{"formula": "gallium oxide Ga2O3", "sg": "Cmc21", "xc": "GGA-PBEsol", "theoretical bandgap [eV]": 2.51, "expt.": "Ga2O3 (C2/m): band gap = 4.9 eV (direct)"}
{"formula": "Mg4S2SeTe", "sg": "Pm", "xc": "HSE06@PBE", "theoretical bandgap [eV]": 2.73}
{"formula": "CdSiN2", "sg": "P3m1", "xc": "GGA-PBEsol", "theoretical bandgap [eV]": 0.00}
{"formula": "HfTiSe2Te2", "sg": "P3m1", "xc": "HSE06 hybrid DFT", "theoretical bandgap [eV]": 0.00}
{"formula": "GaBiSb2Se6", "sg": "P1", "case": "m/n superlattice, m = 1, n = 1", "xc": "HSE06@PBE", "theoretical bandgap [eV]": 1.75}
{"formula": "tungsten molybdenum selenide WMoSe4", "sg": "P-6m2", "xc": "GW (G₀W₀@PBEsol)", "theoretical bandgap [eV]": 1.15, "expt.": "Mo0.5W0.5Se2 (monolayer, P63/mmc): optical gap = 1.57 eV (monolayer, 300 K, photoluminescence)"}
{"formula": "indium gallium sulfide InGaS2", "case": "atomically thin sheet, bilayer, 180° twist, S on top of S", "xc": "DFT-LDA", "theoretical bandgap [eV]": 1.35}
{"formula": "BiSbSe2Te", "case": "atomically thin sheet, bilayer, 180° twist, Se on top of Se", "xc": "rVV10", "theoretical bandgap [eV]": 0.59}
{"formula": "Sb2SeTe2", "case": "atomically thin sheet, parallel bilayer, Se over a deeper Te site of the adjacent layer", "xc": "HSE06 hybrid DFT", "theoretical bandgap [eV]": 0.57}
{"formula": "scandium indium gallium nitride ScInGaN3", "sg": "Cm", "xc": "GGA-PBEsol", "theoretical bandgap [eV]": 1.50}
{"formula": "indium gallium nitride InGaN2", "sg": "P3m1", "xc": "GW (G₀W₀@PBEsol)", "theoretical bandgap [eV]": 1.01, "expt.": "In0.5Ga0.5N (alloy, wurtzite, P63mc): band gap = 1.75 eV (film, 295 K, optical absorption)"}
{"formula": "InGa3P4", "sg": "Pmm2", "xc": "HSE06@PBE", "theoretical bandgap [eV]": 2.13}